PBE0 predicts that orthorhombic SrZnO2 in Pnma, no. 62 has a calculated Eg^dir of 4.57 eV, a density of 5.57 g/cm^3 and an energy relative to competing phases of -1 meV per atom. When SrZnO2 (Pnma) is measured, the band gap is 3.95 eV (nanostructure, optical absorption edge).
RPBE predicts that a (110) slab of tetragonal MnSn2 in I4/mcm, no. 140 has a DFT (RPBE) adsorption energy for H* of -0.20 eV, a DFT (RPBE) adsorption energy for S* of -1.36 eV and a difference in energy of adsorption (H minus S) at the GGA-RPBE level of 1.16 eV.
r2SCAN+rVV10 gives rhombohedral Tl2PbMo2O8 in R-3m, no. 166 a density of 6.99 g/cm^3, an energy relative to competing phases of 27 meV per atom and a cohesion energy of 5.06 eV atom⁻¹.
HSE06 predicts that Ruddlesden-Popper Ba2SnO4 has a net spin moment of 0.00 Bohr magnetons per atom.
r2SCAN gives a (101) slab of monoclinic ScHf5N5 in C2/m, no. 12 a WF of 2.59 eV.
RPBE predicts that the (001) surface of Dy5InGe2 in I4/mcm (remark: on (001), with the saddle 2.82 eV below the gas) has a RPBE activation energy for CO2 dissociation from the gas phase of 0.00 eV.
r2SCAN+rVV10 gives trigonal In2VTe4 in P-3m1, no. 164 a density of 5.69 g/cm^3, an energy relative to competing phases of -5 meV per atom and a cohesion energy of 3.38 eV atom⁻¹.
r2SCAN gives orthorhombic HoFeCo in Imma, no. 74 a transport spin polarisation Pt (negative for minority spin) of 19 %, a minimum plasma energy ħω_p over all directions of 3.33 eV, a maximum plasma frequency over all directions of 3.87 eV, an electron mean free path–resistivity product λρ_0 of 16.8 10⁻¹⁶ Ω m², a resistivity times electron mean free path along the axis where the product is smallest of 13.6 10⁻¹⁶ Ω m² and a ρ × λ (worst-case axis) of 19.3 10⁻¹⁶ Ω m².
RPBE predicts that rhombohedral W6Mo in R-3, no. 148 has a CO adsorption energy (RPBE) of -1.553 eV.
DD-r2SCANH with spin-orbit coupling predicts that monoclinic Cd2Sn2AsP3 in C2, no. 5 has an offset of the lowest direct gap above the band gap computed with DD-r²SCANH of 0.00 eV.
r2SCAN gives cubic ScAuIn in F-43m, no. 216 a formation energy per atom of -0.68 eV atom⁻¹.
r2SCAN predicts that trigonal Zr3VFe8 in P3m1, no. 156 has a net spin moment of 1.15 Bohr magnetons per atom.
r2SCAN+rVV10 predicts that a (01-12) slab of rhombohedral CuSiAsTe in R3m, no. 160 has a surface energy of 0.41 J m⁻².
r2SCAN+rVV10 predicts that BaPd3Sn in I4mm has a net spin moment of 0.00 Bohr magnetons per atom.
r2SCAN gives hexagonal LaPdSb in P63/mmc, no. 194 a calculated Eg of 0.00 eV.
DD-r2SCANH with spin-orbit coupling predicts that BaLaCuS3 in Pnma has an offset of the lowest direct gap above the band gap computed with DD-r²SCANH of 0.00 eV.
HSE06 predicts that Ag2GeS3 in Cmc21 has a calculated Eg^dir of 1.82 eV and a calculated Eg (with SOC) of 1.62 eV. In experiments on it, the smallest direct gap is 2.13 eV (powder, UV-vis diffuse reflectance) and the optical gap is 2.04 eV (extrapolated as for an indirect gap, at an unstated temperature, by diffuse reflectance, on a polycrystalline sample).
HSE06 predicts that monoclinic BaSeO3 in P21/m, no. 11 has a calculated Eg of 5.36 eV.
r2SCAN gives Sr2CaUO6 in P21/c an ε∞ (r2SCAN) of 3.79.
G0W0@r2SCAN (with r2SCAN's spin-orbit coupling added) predicts that Cd4Se3S in Pmm2 has a calculated min. direct gap (G0W0, incl. SOC) of 1.73 eV and a calculated G0W0+SOC direct–fundamental gap difference of 0.00 eV.
an estimate of Ce³⁺'s light (PBEsol ΔSCF and a learned potential's force constants) gives rhombohedral Ca6N2Te3 in R-3c, no. 167 an estimated Ce³⁺ Stokes shift of 0.63 eV and an est. emission FWHM per band (Ce³⁺ doublet, 300 K) of 315 meV.
vdW-DF-cx predicts that trigonal Bi2Ge2Se5 in P-3m1, no. 164 has a formation energy per atom of -0.32 eV atom⁻¹.
r2SCAN predicts that rhombohedral La3YTi4O14 in R-3m, no. 166 has a volume of 12.6 Å^3/atom.
an optimally tuned hybrid (PBE-based, with a spin-orbit correction) predicts that tetragonal AcNbO4 in I41/a, no. 88 has a calculated optimally tuned hybrid-functional separation between the lowest direct gap and the fundamental gap of 0.07 eV.
a search for surface states (r2SCAN+rVV10) predicts that CdZn2Se3 in Cc (remark: may differ on a face or cut of like energy) has a calculated surface electronic gap from a semilocal exchange-correlation functional of 1.47 eV.
r2SCAN gives orthorhombic Cr2Nb3O12 in P21212, no. 18 a site magnetic moment (max.) of 1.57 μ_B, a magnetisation μ0M of 0.13 T and a ferromagnetic stabilization energy relative to the lowest competing magnetic order of 8 meV per magnetic atom.
r2SCAN+rVV10 gives tetragonal Hg7Cd24PtTe32 in P-42m, no. 111 (spin-unpolarized) a volume of 34.3 Å^3/atom.
r2SCAN+rVV10 predicts that orthorhombic SrPtSi2 in Cmcm, no. 63 has a shear modulus of 49 GPa and a modulus of elasticity in tension of 127 GPa.
r2SCAN gives the (100) surface of HfTiN in Cmmm a surface energy of 2.22 J m⁻².
r2SCANh gives cubic Ga16PN15 in Im-3m, no. 229 a net spin moment of 0.00 Bohr magnetons per atom.
r2SCAN predicts that monoclinic Sc2AlN in C2/c, no. 15 has a shear modulus of 83 GPa and a modulus of elasticity in tension of 198 GPa.
r2SCAN predicts that a (310) slab of tetragonal Li2BaGeTe4 in I-42m, no. 121 has a surface energy of 0.38 J m⁻².